First-principles data

Task: estimate the MACE-MPA-0 (machine-learned potential) result for AlGa7P6Sb2 (No. 6).
Answer: Hill-averaged shear modulus GH 36.42 GPa and VRH-averaged elastic modulus E 92.93 GPa

Q: What does GGA-PBEsol give for SnGe2O6 (No. 21)?
A: The density is 3.628 g/cc, the mean NN distance is 1.759 Å, the lattice parameter a is 5.492 Å, the lattice constant b is 9.794 Å, the cell length c is 6.126 Å and the average of the 4 shortest interatomic distances from the Ge site is 1.737 Å.

Q: What does r²SCAN give for Nb3Ta3Si4 (No. 38) (-1.6% biaxial strain in the (001) plane)?
A: The DOS within ~0.2 eV of EF is 0.581 states/eV per atom, the strain energy per atom is 10.32 meV per atom and the direction-averaged in-plane stress σip (positive for tension) is -6.674 GPa.

Task: estimate the r²SCAN result for gallium(III) nitride (No. 166).
Answer: density 5.797 g/cc, mean NN distance 1.755 Å, lattice parameter a 3.161 Å, cell length c 16.64 Å and average of the 4 shortest interatomic distances from the N site 1.871 Å
Experimentally, GaN (zincblende, wurtzite) has a density of 6.1 g/cm³ (300 K).

Task: estimate the MEAM (force field) result for titanium (No. 191).
Answer: Hill-averaged shear modulus GH 34.86 GPa, VRH-averaged elastic modulus E 94.19 GPa, structural energy difference ΔE relative to the hcp phase 143.6 meV per atom, Poisson's ratio νH in the Hill approximation 0.351, vL (polycrystal) 5.821 km s⁻¹ and polycrystalline transverse sound velocity 2.790 km s⁻¹
In experiments on Ti (P6/mmm), the shear modulus is 60 GPa (polycrystal, resonant ultrasound) and the Young's modulus is 152 GPa (polycrystal, resonant ultrasound). In experiments on Ti (P63/mmc), the longitudinal speed of sound is 6100 m/s (typical value). In experiments on Ti (hcp, P63/mmc), the Poisson's ratio is 0.34 and the transverse speed of sound is 3092 m/s (polycrystal).

Task: estimate the GGA-PBE result for Cu2NF (No. 115) (+3% biaxial strain in the (001) plane).
Answer: strain component in the direction normal to (001) -2.044 %

Q: What does GGA-PBEsol give for CoBa2Se2O6Cl2 (No. 58) (-1% uniaxial strain along [010]) (remark: doubtful)?
A: The calculated energy band gap is 0.39 eV.

Task: estimate the GGA-PBEsol result for SnCd2GeO6 (No. 146) (remark: doubtful).
Answer: cell length c 13.45 Å

Task: estimate the GGA-PBEsol result for Al2InScO6 (No. 146).
Answer: atomic volume 10.0 Å³/atom

Q: What does GGA-PBEsol give for SnNa2TeO6 (No. 148)?
A: The compression modulus is 140 GPa.

Q: What does r²SCAN give for stannite-type GaZn2CuS4 (-1% uniaxial strain along [001])?
A: The reciprocal of the direction-averaged inverse hole effective mass is 0.543 m0, the strain energy per atom is 0.388 meV per atom and the uniaxial stress (tension positive) is -0.632 GPa.

Task: estimate the PET-OMat-S (machine-learned potential) result for VGe3 (No. 223).
Answer: atomic volume 16.4 Å³/atom